Simulation summary

According to HSE06, the (11-20) surface of Nb2CN (space group P63/mmc) (film 7.8 angstroms in thickness) has a calculated Eg of 0.00 eV.
In experiments on NiC2N2S2 (C2/m), the band gap is 2.5 eV (powder, diffuse reflectance). At the PBEsol+DMFT level, NiC2N2S2 (space group C2/m) shows a calculated Eg of 2.40 eV.